First-principles data

At the DFT-PBEsol level, rhombohedral ordered TiTa0.5Nb0.5Co4 (R3m, #160) (+4.5% uniaxial strain along [11-20]) shows a volume per atom of 12.2 Å³ per atom.
According to DFT-PBE, tetragonal SiPd (I-4m2, #119) has a volume per atom of 15.8 Å³ per atom. When SiPd (Pnma) is measured, the volume is 14.51 Å³/atom (diffraction).
According to PET-OMAD-S (machine-learned potential), GeSi5 (C2/m) (-0.5% uniaxial strain along [001]) has a volume per atom of 20.4 Å³ per atom.
At the PBE+D4+SOC level, cubic LaAlO3 (Pm-3m) (at 6 GPa) shows a volume per atom of 10.5 Å³ per atom. Experimentally, LaAlO3 (Pm-3m) at ambient pressure has a volume of 11.08 Å³/atom (diffraction).
At the DFT-PBEsol level, orthorhombic ordered Zr0.25Ti0.75Si2 (Amm2, #38) (-0.8% uniaxial strain along [010]) shows a volume per atom of 14.5 Å³ per atom.
According to PET-OMat-S (machine-learned potential), rhombohedral Co3GeSnS2 (R-3m, #166) (-0.5% biaxial strain in the (0001) plane) has a volume per atom of 14.7 Å³ per atom.
At the DFT-PBE level, h-ScN (P63/mmc) shows a volume per atom of 13.6 Å³ per atom. Experiment gives ScN (Fm-3m) a volume of 11.46 Å³/atom (diffraction).
At the r2SCAN+rVV10 level, hexagonal Pb2SiC (P-6m2, #187) shows a volume per atom of 27.7 Å³ per atom.